Compound	Symmetry	System	Theory	Remark	Result	experiment
Au-Al compound Au$_{6}$Al	No. 148	at a pressure of 15 GPa	DFT-PBEsol	-	density of states within about 0.2 eV of the Fermi level 0.292 states/eV per atom	-
Ga$_{2}$S$_{2}$ClI	No. 25	-	r2SCANh	-	calculated smallest direct gap 1.664 eV	-
Mg-Pt-Ru compound Mg$_{2}$Pt$_{9}$Ru	No. 123	-	rev-vdW-DF2	-	density of states within about 0.4 eV of the Fermi level 0.992 states/eV per atom	-
D023 MnPd$_{3}$	No. 139	(100) plane strained biaxially by -2%	DFT (r2SCAN)	-	density of states within about 0.2 eV of the Fermi level 0.703 states/eV per atom; spin polarisation near the Fermi level -27.28 %; largest spin moment on one atom 4.170 μB; energy relative to the unstrained cell 6.137 meV/atom; mean in-plane stress, positive in tension -3.527 GPa	MnPd3 (I4/mmm): ordered moment = 4 μB (for Mn, give or take 0.2, by neutron diffraction, on a polycrystal)
wurtsalt ZnZrN$_{2}$	No. 156	-	hybrid DFT (HSE06)	-	calculated band gap 3.24 eV	-
Mo-Ru-Ni compound MoRu$_{3}$Ni$_{2}$	No. 38	-2% [100] uniaxial strain	rev-vdW-DF2	-	density of states within about 0.2 eV of the Fermi level 1.041 states/eV per atom; energy relative to the unstrained cell 6.927 meV/atom; uniaxial stress, positive in tension -8.349 GPa	-
Ca2ScRuO6	C2/m	-	DFT (r2SCAN)	-	energy of formation -2.78 eV/atom	-
GaB2As2Sb	Imm2	+1% biaxial strain in the (100) plane	hybrid DFT (HSE06)	-	density of states within about 0.2 eV of the Fermi level 0.055 states/eV per atom	-
MgCd$_{2}$Zn$_{2}$O$_{5}$ (magnesium cadmium zinc oxide)	No. 119	-	DFT (r2SCAN)	-	volume 13.5 Å³/atom	-
K$_{3}$Na$_{2}$AuO$_{2}$Te	No. 115	-	HLE17	-	mean electron mass 0.66 m_e	-
alpha-Ga$_{2}$O$_{3}$	No. 167	-	DFT-PBEsol	-	calculated band gap 2.67 eV	band gap = 5.1 eV (α, corundum)
SbTaO$_{4}$	No. 36	-	rMGGAC	-	hole mass (harmonic mean over directions) 2.356 m_e	-
Sr-Li-Zn compound SrLi$_{6}$Zn$_{4}$	No. 187	-	DFT-PBEsol	-	energy of formation -0.08 eV/atom	-
In$_{5}$P$_{4}$Sb	No. 119	-	PET-MAD-S 1.6 (machine-learned potential)	-	volume 27.4 Å³/atom	-
PuAl3	Pm-3m	-	DFT (r2SCAN)	not the ground state	volume 19.4 Å³/atom	-
La-Pt-Pd-In compound LaPtPdIn	No. 186	-	MS-PBEl	doubtful: it includes the strain energy of another functional's geometry	energy of formation -0.88 eV/atom	-
AgGaO$_{2}$ (silver gallium oxide)	No. 33	+1% biaxial (100) strain at constant perpendicular cell length	DFT-PBEsol	doubtful: the gap is so narrow that the bands may be inverted	hole mass (harmonic mean over directions) 6.121 m_e	-
Sc2PSe	Pmmn	-	r2SCAN+SOC	-	density of states within about 0.2 eV of the Fermi level 0.331 states/eV per atom	-
PtNi$_{3}$Ge$_{2}$ (platinum nickel germanide)	No. 187	-	LAK	doubtful: it includes the strain energy of another functional's geometry	energy of formation -0.12 eV/atom	-
NaCaLuH$_{6}$ (sodium calcium lutetium hydride)	No. 174	(11-20) plane strained biaxially by +1.6%	BEEF-vdW	-	mean electron mass 1.11 m_e	-
Zr$_{5}$NbC$_{5}$ (zirconium niobium carbide)	No. 12	-	HSEsol	-	calculated band gap 0.00 eV	-
AgHg2AlSe2S2	P1	-	PET-OMAD-S (machine-learned potential)	-	volume 24.5 Å³/atom	-
AgAlSiTe4	I-4	+0.8% uniaxial strain along [001]	PET-OMAD-S (machine-learned potential)	-	volume 29.6 Å³/atom	-
Ni-Cu compound Ni$_{2}$Cu	No. 164	+1.5% biaxial (0001) strain at constant perpendicular cell length	revTPSS	-	net moment 0.33 μB/atom	-
Ti2SSeTe2	R3m	-	HSE03+SOC	-	calculated band gap 0.49 eV	-
Zr4CrN5	R-3m	-	PET-OMat-S (machine-learned potential)	-	shear modulus (Hill average) 134.0 GPa; Young's modulus (Hill average) 337.2 GPa; elastic constant C11 418.9 GPa; elastic constant C12 145.3 GPa; elastic constant C13 154.6 GPa; elastic constant C33 350.8 GPa	-
TiTa$_{3}$CN$_{3}$	No. 156	-	vdW-DF3-opt1	-	density of states within about 0.2 eV of the Fermi level 0.418 states/eV per atom	-
CuAu-ordered CuInS2	P-4m2	-	DFT-PBEsol	-	shear modulus (Hill average) 26.32 GPa; Young's modulus (Hill average) 70.82 GPa; elastic constant C11 123.8 GPa; elastic constant C12 41.66 GPa; elastic constant C13 64.81 GPa; elastic constant C33 96.50 GPa	-
Ti$_{5}$Pt$_{4}$NiGe$_{5}$ (titanium platinum nickel germanide)	No. 160	at a pressure of 6 GPa	hybrid DFT (HSE06)	-	calculated smallest direct gap 1.726 eV	-
Fe3Ni2	I4/mmm	-	r2SCAN+rVV10	-	density of states within about 0.2 eV of the Fermi level 0.914 states/eV per atom; spin polarisation near the Fermi level -72.47 %; largest spin moment on one atom 2.861 μB	Fe0.6Ni0.4 (alloy, Fm-3m): ordered moment = 2.44 μB (polycrystal, for Fe, 298 K, disordered, neutron scattering)
PdPt3In4	Im-3m	+0.75% uniaxial strain along [110]	hybrid DFT (HSE06)	-	volume 17.6 Å³/atom	-
Sn$_{2}$Cu$_{5}$S$_{7}$ (tin copper sulfide)	No. 5	(100) plane strained biaxially by +2.4%	DFT (r2SCAN)	-	lattice constant a 11.75 Å; lattice constant b 5.518 Å; lattice constant c 8.706 Å; density 4.652 g/cm³; mean distance to the nearest neighbour 2.320 Å; shortest distance from Cu to its first shell of neighbours 2.292 Å	Sn2Cu5S7 (C2): a = 12.058, b = 5.406, c = 8.503 Å (293 K, synchrotron powder diffraction, on the paper's own axes)